Ag2ZnGeSe4 [I-4]
functional: DFT-r2SCAN
average electronic contribution to the dielectric constant: 8.37

1T-platinum(IV) sulfide
functional: DFT-r2SCAN
average electronic contribution to the dielectric constant: 14.90
average static dielectric constant: 16.2
average polar phonon energy: 40 meV
mean phonon frequency: 31 meV

TiP2O6F2 [P-3m1]
functional: r2SCAN+rVV10 and r2SCAN
average electronic contribution to the dielectric constant: 3.19

Ga2Ge2O7 [C2/m, No. 12]
functional: DFT-r2SCAN
average electronic contribution to the dielectric constant: 3.57

BaSrCaMgSi2O8 [P3m1, No. 156]
functional: DFT-r2SCAN
average electronic contribution to the dielectric constant: 3.16

lithium metatantalate [R-3c, No. 167]
functional: DFT-r2SCAN
average electronic contribution to the dielectric constant: 4.90
lab value: LiTaO3 (R3c): electronic permittivity 4.75 (single crystal, at 500 nm, along c, square of index near 500 nm, not long-wavelength limit)

ordered Hg0.5Zn0.5Te [Cm, No. 8]
functional: r2SCAN+rVV10 and r2SCAN
average electronic contribution to the dielectric constant: 10.43

RhAsO4 [I41md]
functional: DFT-r2SCAN
average electronic contribution to the dielectric constant: 7.46

CdInAsS [R3m, No. 160]
functional: r2SCAN+rVV10 and r2SCAN
average electronic contribution to the dielectric constant: 8.55

bulk Janus 2H-molybdenum sulfoselenide
functional: DFT-r2SCAN
average electronic contribution to the dielectric constant: 12.40
average static dielectric constant: 12.7
average polar phonon energy: 35 meV
mean phonon frequency: 31 meV

aluminium arsenate [P3121, No. 152]
functional: DFT-r2SCAN
average electronic contribution to the dielectric constant: 2.60
average static dielectric constant: 4.9
average polar phonon energy: 77 meV
mean phonon frequency: 58 meV

1T-hafnium(IV) selenide
functional: DFT-r2SCAN
average electronic contribution to the dielectric constant: 9.50
average static dielectric constant: 29.2
average polar phonon energy: 24 meV
mean phonon frequency: 18 meV
lab value: electronic permittivity 7.25 (in the basal plane, FTIR micro-reflectance), static permittivity 38.2 (CdI2 type, in the basal plane, 298 K, infrared reflectance)

wurtzite-derived beta-copper(I) gallium oxide
functional: DFT-r2SCAN
average electronic contribution to the dielectric constant: 5.69

InGaHfF6 [C2, No. 5]
functional: DFT-r2SCAN
average electronic contribution to the dielectric constant: 2.75

Sr2AgCuS2F2 [P-4m2, No. 115]
functional: DFT-r2SCAN
average electronic contribution to the dielectric constant: 4.75

BaCu2O2 [I41/amd]
functional: DFT-r2SCAN
average electronic contribution to the dielectric constant: 5.50
average static dielectric constant: 14.9
average polar phonon energy: 25 meV
mean phonon frequency: 30 meV

tungstic oxide [P63cm, No. 185]
functional: DFT-r2SCAN
average electronic contribution to the dielectric constant: 4.74
lab value: WO3 (P21/c): electronic permittivity 5 (300 K)

Cu2InAlTe4 [I-42m, No. 121]
functional: r2SCAN+rVV10 and r2SCAN
average electronic contribution to the dielectric constant: 9.93

indium(II) sulfide [I4/mmm, No. 139]
functional: DFT-r2SCAN
average electronic contribution to the dielectric constant: 11.30

Bi2Ge2Te5 [R3m]
functional: r2SCAN+rVV10 and r2SCAN
average electronic contribution to the dielectric constant: 30.77

kesterite Cu2BeSnSe4
functional: DFT-r2SCAN
average electronic contribution to the dielectric constant: 11.04

Ag2HgSnS4 [Pmn21, No. 31]
functional: r2SCAN+rVV10 and r2SCAN
average electronic contribution to the dielectric constant: 8.00

germanium(II) oxide [Pca21, No. 29]
functional: DFT-r2SCAN
average electronic contribution to the dielectric constant: 5.10
average static dielectric constant: 10.0
average polar phonon energy: 68 meV
mean phonon frequency: 38 meV

Ag2HgSiTe3Se [Cm, No. 8]
functional: r2SCAN+rVV10 and r2SCAN
average electronic contribution to the dielectric constant: 10.43

ZrFeIrAl [F-43m, No. 216]
functional: DFT-r2SCAN
average electronic contribution to the dielectric constant: 30.89

SnTeO4 [Pnc2, No. 30]
functional: DFT-r2SCAN
average electronic contribution to the dielectric constant: 5.22

Ag7Zr6F31 [R-3, No. 148]
functional: DFT-r2SCAN
average electronic contribution to the dielectric constant: 2.93

CsGa3 [I-4m2, No. 119]
functional: DFT-r2SCAN
average electronic contribution to the dielectric constant: 28.14

Rb6Au2I3Br [C2/m]
functional: DFT-r2SCAN
average electronic contribution to the dielectric constant: 3.00
average static dielectric constant: 4.9
average polar phonon energy: 13 meV
mean phonon frequency: 8 meV

AgHg2GaS4 [I-42m, No. 121]
functional: DFT-r2SCAN
average electronic contribution to the dielectric constant: 7.98

tetragonal silver indium diselenide
functional: DFT-r2SCAN
average electronic contribution to the dielectric constant: 8.50
average static dielectric constant: 11.4
average polar phonon energy: 23 meV
mean phonon frequency: 15 meV
lab value: electronic permittivity 7.2 (chalcopyrite), static permittivity 10.73 (chalcopyrite, along c)

BaSrZrS4 [I4mm, No. 107]
functional: r2SCAN+rVV10 and r2SCAN
average electronic contribution to the dielectric constant: 6.47